First-principles data

- SnGeSeTe in R3m: HSE06@PBE calculated widest gap in the density of states around EF 0.268 eV, calculated HOMO-LUMO energy gap ΔEHL 0.268 eV
- As2Si3O9 in P63/m: HSE06@PBE calculated widest gap in the density of states around EF 6.351 eV, calculated HOMO-LUMO energy gap ΔEHL 6.351 eV
- altaite (PbTe): LDA calculated widest gap in the density of states around EF 0.722 eV, calculated HOMO-LUMO energy gap ΔEHL 0.722 eV; vs expt.: band gap = 0.31 eV (rock salt, 300 K)
- GaSe, nanosheet: HSE06@PBE calculated widest gap in the density of states around EF 2.955 eV, calculated HOMO-LUMO energy gap ΔEHL 2.955 eV
- MoSeTe in P-6m2, hexagonal: optB88-vdW calculated widest gap in the density of states around EF 0.549 eV, calculated HOMO-LUMO energy gap ΔEHL 0.549 eV
- cubic AlP, substitutional In on the Al site, 1 of 16 replaced: HSE06@PBE calculated widest gap in the density of states around EF 2.300 eV, calculated HOMO-LUMO energy gap ΔEHL 2.300 eV; vs expt.: undoped AlP (zincblende, F-43m): band gap = 2.45 eV (298 K, indirect)
- GaAlN2 in P3m1, neutral Ga-on-Al antisite (site 2 of 3), 48-atom cell: PBE+D3(BJ) calculated widest gap in the density of states around EF 2.601 eV, calculated HOMO-LUMO energy gap ΔEHL 2.601 eV
- Ga2TeSe in P63mc, neutral Ga vacancy (next to 1 Ga and 3 Se), 72-atom cell: r2SCAN+D3(BJ) calculated widest gap in the density of states around EF 0.686 eV, calculated HOMO-LUMO energy gap ΔEHL 0.000 eV; vs expt.: GaTe0.5Se0.5 (alloy, monoclinic, C2/m): band gap = 1.8 eV (nanostructure, photoluminescence)
- LaYNb2O8 in C2: HSE06@PBE calculated widest gap in the density of states around EF 5.542 eV, calculated HOMO-LUMO energy gap ΔEHL 5.542 eV
- MgZnO2 in R-3m, under +1% of biaxial strain in the (0001) plane ({111} on the underlying cubic axes): PBE calculated widest gap in the density of states around EF 2.328 eV, calculated HOMO-LUMO energy gap ΔEHL 2.328 eV; vs expt.: Mg0.5Zn0.5O (alloy): band gap = 4.5 eV (film)
- C in Fd-3m, Si substituting for C, 1 in 32: non-SCC DFTB (tight binding) calculated widest gap in the density of states around EF 7.369 eV, calculated HOMO-LUMO energy gap ΔEHL 7.369 eV; vs expt.: undoped C (diamond, Fd-3m): band gap = 5.45 eV
- Al3GaN4 in Pm-3m, cubic: HSE06 calculated widest gap in the density of states around EF 3.304 eV, calculated HOMO-LUMO energy gap ΔEHL 3.304 eV; vs expt.: Al3GaN4 (alloy, P63mc): band gap = 5.2 eV (film, doped, 295 K, photoluminescence)